We ran LDA on rhombohedral Al₄C₃ (+1.5% uniaxial strain parallel to [0001]) and found that its volume per atom is 11.4 Å3/atom. In the lab, unstrained Al4C3 (R-3m) shows a volume of 11.42 Å³/atom (diffraction).
When cristobalite-like BPO₄ (+3% equibiaxial strain in (100), other strain components zero) is calculated with r2SCAN (remark: doubtful), the shortest P nearest-neighbour distance is 1.529 Å and the longest P bond length in the first coordination shell is 1.532 Å.
We ran PBE on rutile RuO₂ and found that its volume per atom is 10.6 Å3/atom. Measurements on it find a volume of 10.45 Å³/atom (diffraction).
When CaSiF₆ in Fm3̄m is calculated with PBEsol, the ΔE_f is -3.53 eV atom⁻¹. When CaSiF6 (tetragonal) is measured, the formation enthalpy is -2824 kJ/mol, or -3.659 eV/atom (298.15 K).
We ran HSE06@PBE on wurtzite ZnS in P6₃mc ((0001) biaxial strain, ε = -1%) and found that its computed band gap is 3.50 eV. In experiments on unstrained ZnS (2H, P63mc), the band gap is 3.91 eV (2 K, gap at Gamma).
We ran r²SCAN+rVV10 on Al2NP in R3m and found that its wavenumber of the lowest-lying optical phonon at the Brillouin zone centre (negative if imaginary) is 160.6 cm^-1.
When 4H-Ag in P6₃/mmc (starting from the P63/mmc structure) is calculated with PBEsol, the N(E) within ~0.2 eV of E_F is 0.273 states/eV per atom, the Hill shear modulus is 34.30 GPa, the Young's modulus (Voigt–Reuss–Hill average) is 93.78 GPa, the VRH Poisson's ratio is 0.367, the longitudinal wave velocity of the polycrystalline aggregate is 3.899 km/s and the speed of sound (shear waves, polycrystal) is 1.786 km/s. Measurements on Ag (Fm-3m) find a shear modulus of 30 GPa (polycrystal, annealed, commercial purity), a Young's modulus of 75 GPa (annealed), a longitudinal speed of sound of 3.65 km/s (polycrystal, 295 K) and a transverse speed of sound of 1.61 km/s (isotropic). Measurements on Ag (fcc, Fm-3m) find a Poisson's ratio of 0.37.
We ran MACE-MPA-0+D3(BJ) (machine-learned potential) on rock-salt MgSe in Fm3̄m (at p = 3 GPa) and found that its volume per atom is 19.1 Å3/atom.
When C54-TiSi₂ is calculated with PBEsol, the resistivity ρ at 300 K is 10.9 μΩ cm. Experimentally, it has a resistivity of 15 μΩ cm (C54).
We ran PBEsol on rock-salt HfN in Fm-3m (at 3 GPa) and found that its c44 is 127.9 GPa, its VRH Poisson's ratio is 0.257, its longitudinal wave velocity of the polycrystalline aggregate is 6.171 km/s, its speed of sound (shear waves, polycrystal) is 3.527 km/s and its θ_D from elastic constants is 521.4 K. Experiment gives HfN (B1, Fm-3m) at ambient pressure a Debye temperature of 421 K (calorimetric, computed per mole of metal atoms, not per mole of all atoms, low-temperature specific heat). Experiment gives HfN (cubic, Fm-3m) at ambient pressure a Poisson's ratio of 0.25. Experiment gives HfN (rock salt, Fm-3m) at ambient pressure a C44 of 150 GPa.
We ran PBE on body-centered cubic W (+2% equibiaxial strain in (111), other strain components zero) and found that its computed band gap is 0.00 eV. Experimentally, unstrained W (Im-3m) has a band gap of 0 eV (a metal, no gap).
When Mg₄Ag₄Sb₃As in P4̄3m is calculated with PBEsol, the ΔE_f is -0.24 eV atom⁻¹.
When CuAu-ordered InGaP2 in P-4m2 is calculated with PET-OMat-S (machine-learned potential), the ΔE_f is -0.30 eV atom⁻¹.
When TaWGe in P3m1 is calculated with PBEsol, the product of resistivity and electron mean free path, averaged over directions is 13.36 10⁻¹⁶ Ω m², the (ρλ)_ab is 13.82 10⁻¹⁶ Ω m², the bulk resistivity × MFP, c direction is 12.53 10⁻¹⁶ Ω m², the VRH Poisson's ratio is 0.339, the longitudinal wave velocity of the polycrystalline aggregate is 4.318 km/s and the speed of sound (shear waves, polycrystal) is 2.131 km/s.
When AuCu3-type YIn₃ is calculated with LDA, the N(E) within ~0.2 eV of E_F is 0.431 states/eV per atom and the ⟨v_F⟩ is 7.274 10⁵ m/s.
We ran LDA on Na₇LiS₄ in P4̄3m (remark: doubtful) and found that its orientationally averaged effective hole mass (harmonic average) is 0.914 m_0.